| Formula | Symmetry | Case | measured | Functional | Remark | Result |
|---|---|---|---|---|---|---|
| MnFeB2 | Amm2 | +1.5% (001) biaxial strain | - | PBEsol | - | electronic density of states near the Fermi level (within about 0.2 eV) 0.541 states/eV per atom; Fermi-surface average of v_F 2.936 10⁵ m/s; spin polarisation of the electronic states near the Fermi level -37.56 %; maximum local spin moment 1.634 Bohr magnetons; strain energy 5.941 meV atom⁻¹; average in-plane stress (tensile positive) 7.969 GPa |
| TaMoIrPt | Pmmm | - | - | PBEsol | - | ΔE_f -0.5 eV/atom |
| Ta2Nb3VC6 | P3m1 | - | - | PBEsol | - | c33 556.4 GPa; c44 253.4 GPa; Poisson's ratio (Voigt–Reuss–Hill average) 0.227; aggregate compressional wave velocity V_P 7.868 km s⁻¹; S-wave velocity of the polycrystalline material 4.674 km s⁻¹; θ_D from elastic constants 700.8 K |
| SrCuN | P4_2/mmc | - | - | r2SCAN | - | crystallographic density D_x 5.253 g/cm³; mean NN distance 2.128 Å; lattice constant a 3.743 Å; c lattice constant 7.454 Å; mean Sr-site bond distance (CN = 4) 2.641 Å |
| Mo2IrNi | P4/mmm | - | - | r2SCAN | - | θ_D from elastic constants 447.4 K |
| ScHfO | P4/nmm | - | - | r2SCAN+rVV10 | - | electronic density of states near the Fermi level (within about 0.2 eV) 0.545 states/eV per atom |
| LiHSe | R3m | - | - | PBEsol | - | mean atomic volume 15 A^3/atom |
| Sc2GeTe | P6_3/mmc | +3.6% axial strain in the [11-20] direction | - | r2SCAN+SOC | - | electronic density of states near the Fermi level (within about 0.2 eV) 0.156 states/eV per atom; strain energy 9.214 meV atom⁻¹; σ_uniaxial (tensile > 0) 3.523 GPa |
| LaMnSbO6 | P312 | -1% biaxial strain in the (10-10) plane | - | B3PW91 | - | maximum local spin moment 2.880 Bohr magnetons |
| ordered Mg0.25Cd0.75S | R3m | -1.5% (10-10) biaxial strain | - | optB88-vdW | - | calculated smallest valence-to-conduction band gap at the same k-point 1.311 eV |
| NiZrO3 | R-3 | +1.5% (10-10) biaxial strain | - | HSE06 | - | lowest optical phonon frequency at Γ (imaginary shown as negative) 161.6 1/cm |
| Sr2HgO2Cl2 | C2/m | - | - | r2SCAN | - | cell parameter along the b axis 3.974 Å; c lattice constant 7.666 Å; crystallographic density D_x 5.140 g/cm³; mean NN distance 2.436 Å; conventional unit cell angle β 121.6 ° |
| Ba3Pd3Zn3AlSi2 | Cm | - | - | r2SCAN | - | ΔE_f -0.5 eV/atom |
| ordered SnP0.5As0.5 | R3m | - | - | r2SCAN+D3(BJ) | doubtful: it includes the strain energy of another functional's geometry | ΔE_f 0.0 eV/atom |
| Ta2O5 | Cmmm | at 9 GPa | Ta2O5 (Pmmm) at ambient pressure: volume = 12.73 Å³/atom (diffraction) | SevenNet-0 (machine-learned potential) | - | mean atomic volume 14 A^3/atom |
| Y2GaAlN4 | I-4 | - | - | PBEsol | - | lowest optical phonon frequency at Γ (imaginary shown as negative) 173.7 1/cm |
| MgHfPd2 | Fm-3m | +3% (111) biaxial strain | - | LAK | - | electronic density of states near the Fermi level (within about 0.2 eV) 0.545 states/eV per atom; Fermi-surface average of v_F 6.347 10⁵ m/s; strain energy 18.64 meV atom⁻¹; average in-plane stress (tensile positive) 5.413 GPa |
| Ga7P5Sb2 | R3m | lattice fixed to that of In7P5Sb2 | - | MS0 | - | calculated band-gap energy 0.0 eV |
| TiW3 | Fm-3m | - | - | PBEsol | - | c44 87.26 GPa; Poisson's ratio (Voigt–Reuss–Hill average) 0.343; aggregate compressional wave velocity V_P 4.946 km s⁻¹; S-wave velocity of the polycrystalline material 2.419 km s⁻¹; θ_D from elastic constants 324.3 K |
| Ni3PtN | Pm-3m | - | - | HSE06 | - | electronic density of states near the Fermi level (within about 0.4 eV) 0.588 states/eV per atom |
| La2RhGa | P4/mmm | - | - | PBEsol+DMFT | - | maximum long-time d-shell magnetic moment in the paramagnetic phase 0.067 Bohr magnetons; maximum instantaneous local moment of a d shell 1.221 Bohr magnetons; effective mass enhancement 1.033 |
| ordered In0.875Al0.125Sb | F-43m | - | - | HSE06 | - | calculated smallest valence-to-conduction band gap at the same k-point 0.544 eV |
| SnS2 | I-42d | - | SnS2 (P-3m1): static permittivity = 6.2 (along c, infrared reflectivity) | PBEsol | - | static relative permittivity 10 |
| ZnCd4SSeTe3 | Cm | lattice fixed to that of Mg4ZnSSeTe3 | - | r2SCAN | - | calculated band-gap energy 1.0 eV |